formula	symmetry	case	functional	formation energy [eV per atom]	measured
Sr2IrSi	R3m	-	r2SCAN+rVV10	-0.58	-
Gd₈Si₄O₁₉	P1, triclinic	-	r2SCAN	-3.50	-
K2PtTe2	Immm	-	r2SCAN+rVV10	-0.94	-
Ho₅Pt₃	P4/ncc, tetragonal	-	PBEsol	-1.03	-
In2(O2)F4	C2/m	-	r2SCAN+rVV10	-2.12	-
Ba₇GdZr₂Ti₆O₂₃N	Cm, monoclinic	-	r2SCAN	-3.37	-
K₁₅N₁₆HO₁₆F₃₂	Cm, monoclinic	-	r2SCANh	-1.39	-
KNa13Ra7Ba14Hg7As14S14	P3	-	r2SCAN	-1.37	-
CsNi₂Cu₂As₂	R-3m, rhombohedral	-	r2SCAN	-0.23	-
Mn₅RuN₂	Cmmm, orthorhombic	-	r2SCAN	-0.39	-
A-La₂O₃	-	-	r2SCAN+rVV10	-3.74	formation enthalpy -3.88 eV/atom (298 K)
KNa₃Pb₄Te₂Se₄	R-3m, rhombohedral	-	r2SCAN+rVV10	-0.82	-
KNb₂W₁₃Bi₂	P4/nmm, tetragonal	nonmagnetic calculation	r2SCAN+rVV10	0.01	-
Mn₄SiB₄	Immm, orthorhombic	-	r2SCAN	-0.34	-
CdHfO₃	R3c, rhombohedral	-	r2SCAN	-2.77	-
Ba₂InAlO₅	Imma, orthorhombic	-	HSE06	-2.61	-
Y₂CoGe₄	Amm2, orthorhombic	-	r2SCAN	-0.65	-
ScCo₃B	Pm-3m, cubic	-	r2SCAN	-0.27	-
Sc₂Hf₅Ti₂N₁₀	Cmcm, orthorhombic	-	r2SCAN	-1.97	-
Ta₅CN₄	P-6m2, hexagonal	-	r2SCAN	-1.14	-
Gd2Ti2O7	Fd-3m	-	HSE06	-3.44	formation enthalpy -3823 kJ/mol, or -3.602 eV/atom (high-temperature oxide melt solution calorimetry)
K₅As₄	C2, monoclinic	-	r2SCAN+rVV10	-0.46	K5As4 (C2/m): formation enthalpy -452.7 kJ/mol (298 K)
Ba₂Hf₂Si₃O₁₂	P2₁3, cubic	-	r2SCAN	-3.39	-
ScGa₃Al₂	P-3m1, trigonal	-	r2SCAN	-0.28	-